{"compound": "V2CP MAX phase", "method": "r²SCAN", "r2SCAN plasma frequency [eV]": 4.18, "r2SCAN square-wire resistivity ρ (w = 8 nm, T = 300 K) [μΩ cm]": 28.2, "electrical resistivity due to phonon scattering at 77 K, calculated with Ziman's formula and the r2SCAN functional [μΩ cm]": 1.07, "phonon-limited temperature coefficient of resistivity α (r2SCAN, 300 K) [% per K]": 0.46, "Drude mean free time of electrons at 300 K from the r2SCAN functional [fs]": 14.5, "ρ_max/ρ_min over crystal directions in r2SCAN": 1.47}
{"compound": "SrCaN", "space_group": "R-3m", "method": "optB86b-vdW", "ρ [g cm⁻³]": 3.04, "energy above the convex hull of competing phases [meV/atom]": 18, "density of states at the Fermi level [per eV per atom]": 0.31}
{"compound": "Mn5CaAs4", "space_group": "C2/m", "method": "r²SCAN", "electron effective mass for density of states calculations [m_e]": 1.58, "electron effective mass in the lightest direction [m_e]": 0.50, "heaviest principal electron mass [m_e]": 2.36, "CB to CB+1 separation ΔE at the CBM k-point [eV]": 0.05, "valence-band DOS effective mass [m_e]": 0.59, "smallest principal effective mass of holes [m_e]": 0.23}
{"compound": "Ru2LaP2", "space_group": "I4/mmm", "system": "compare: elements", "method": "GGA-PBEsol", "PBEsol equilibrium volume [Å^3/atom]": 17.06, "PBEsol formation energy [eV per atom]": -1.092}
{"compound": "Al2BP3O12", "space_group": "P1", "method": "r²SCAN", "ε_inf": 2.26, "lowest Γ-point optical vibrational wavenumber [1/cm]": 69, "highest Γ-point phonon frequency including LO–TO splitting [1/cm]": 1297}
{"compound": "Pd3Bi2Se2", "space_group": "C2/m", "system": "element: Pd", "method": "r²SCAN, initial state alone", "average Pd 3d5/2 binding energy in the initial-state approximation [eV]": 335.91, "site-to-site spread (max − min) of Pd 3d5/2 binding energies in the initial-state approximation [eV]": 0.03}
{"compound": "TaNCl", "space_group": "Pmmn", "method": "r²SCAN+rVV10", "minimum plasma energy over polarizations [eV]": 0.29, "planar-surface α_s [%]": 56, "localized surface plasmon resonance quality factor −ε_1/ε_2 at 633 nm": 0.00, "633 nm reflectivity [%]": 44}
{"compound": "PtIn2", "space_group": "Fm-3m", "method": "GGA-PBEsol", "phonon-limited resistivity along the most conductive direction at 300 K, including spin-orbit coupling [μΩ cm]": 6.36, "resistivity anisotropy ρ_max/ρ_min with SOC": 1, "Ziman resistivity ρ_e-ph at T = 77 K with spin-orbit coupling (SOC) [μΩ cm]": 1.27, "phonon-limited TCR at 300 K with SOC [% per K]": 0.35, "electron transport lifetime τ_tr at 300 K (Drude model, SOC included) [fs]": 13.6, "plasma frequency (PBEsol+SOC) [eV]": 7.51}
{"compound": "CaB4O7", "space_group": "Pmn21", "method": "G0W0 with the Bethe-Salpeter equation (from r²SCAN)", "lowest direct exciton energy (G0W0+BSE) [eV]": 9.74, "calculated excitonic binding energy entering the optical bandgap [eV]": 1.29}
{"compound": "BaSe3", "space_group": "P-42_1m", "method": "r²SCAN", "ion-clamped dielectric constant (r²SCAN)": 7.26}
{"compound": "Cu3K3P2", "space_group": "Cmcm", "system": "gap: own, wavelength: 589, thickness: 500", "method": "r²SCAN with spin-orbit coupling, by independent particles and with the shift to r²SCAN+rVV10's gap, at long wavelengths", "static refractive index (independent-particle approximation with spin-orbit coupling)": 2.76, "static-limit birefringence Δn(0) at the independent-particle level (SOC included)": 0.110}
{"compound": "NaZr3TiN5", "space_group": "C2/m", "method": "PBEsol, at 300 K with vibrations", "vibrationally corrected PBEsol equilibrium volume at 300 K [Å^3/atom]": 11.44}
{"compound": "AlCo2LiO4", "space_group": "Cmmm", "method": "r²SCAN+U", "V/N [Å^3/atom]": 9.0}
{"compound": "Sr2Nb2O7", "space_group": "P21", "method": "r²SCAN", "V/N [Å^3/atom]": 13.8, "experiment": "Sr2Nb2O7 (Cmc21): volume = 13.58 Å³/atom (diffraction)"}
{"compound": "ilmenite-type ZnSiO3", "method": "r²SCAN", "incompressibility [GPa]": 215, "experiment": "bulk modulus = 216 GPa (ilmenite, static compression XRD)"}
{"compound": "MgBaNH", "space_group": "R3m", "method": "r²SCAN", "magnetization M [Bohr magnetons per atom]": 0.00}
{"compound": "HBO2", "space_group": "Pmn21", "method": "HSE06", "calculated minimum vertical gap between the valence and conduction bands [eV]": 8.15, "ρ [g cm⁻³]": 2.85, "energy above the convex hull of competing phases [meV/atom]": 174, "experiment": "HBO2 (phase not stated): density = 2.486 g/cm³"}
{"compound": "GaBa2GeN", "space_group": "P2_1/m", "method": "a calculation of effective masses (r²SCAN on HSE06's structure, without spin-orbit coupling)", "average hole effective mass [m_e]": 0.25, "electron effective mass for density of states calculations [m_e]": 0.96, "electron effective mass in the lightest direction [m_e]": 0.30, "heaviest principal electron mass [m_e]": 1.04, "CB to CB+1 separation ΔE at the CBM k-point [eV]": 0.13, "valence-band DOS effective mass [m_e]": 1.08}
{"compound": "VNb3Y4O16", "space_group": "P-4", "method": "r²SCAN+rVV10", "V/N [Å^3/atom]": 12.1}
{"compound": "N-Nb2O5", "method": "r²SCAN", "ε_inf": 4.88, "frequency of the lowest-lying optical mode [1/cm]": -83, "highest Γ-point phonon frequency including LO–TO splitting [1/cm]": 1017, "largest principal Born effective charge of Nb [e]": 10.28, "maximum refractive index n over all polarization directions": 2.29}
{"compound": "Ge2PoI2", "space_group": "R-3m", "method": "HSE06+D3", "formation enthalpy [eV per atom]": -0.13}
{"compound": "Li2GeTeO6", "space_group": "R3", "method": "HSE06", "formation enthalpy [eV per atom]": -1.62}
{"compound": "Zr2Te3Br", "space_group": "P3m1", "method": "rev-vdW-DF2", "ρ [g cm⁻³]": 6.16, "energy above the convex hull of competing phases [meV/atom]": 48, "density of states at the Fermi level [per eV per atom]": 0.50}
{"compound": "UB6", "space_group": "Pm-3m", "method": "r²SCAN", "magnetization M [Bohr magnetons per atom]": 0.00}